formula & symmetry & system & method & volume [Å³/atom] & experiment \\
\hline
MgYAg2 & P4/mmm, no. 123 & - & DFT (PBEsol) & 20.5 & - \\
Cs2NaNF6 & Fm-3m, no. 225 & at 6 GPa & DFT (r2SCAN) & 14.1 & - \\
In2GaAlP4 & R3m, no. 160 & - & DFT (PBEsol) & 22.8 & - \\
Rb2SrSn2Se4 & C2/m, no. 12 & - & DFT (PBEsol) & 32.2 & - \\
AlMo5 & Cmmm, no. 65 & +1.5% biaxial strain in the (010) plane & PET-OMat-S (machine-learned potential) & 15.9 & - \\
α-cristobalite SiO2 & P4_12_12, no. 92 & - & rev-vdW-DF2 & 13.5 & volume = 14.36 Å³/atom (301 K, diffraction) \\
Ta4RhAl & I422, no. 97 & - & MACE-MPA-0 (machine-learned potential) & 17.3 & - \\
ZrNbSe4 & P2/m, no. 10 & -1.5% uniaxial strain along [001] & rev-vdW-DF2 & 22.9 & - \\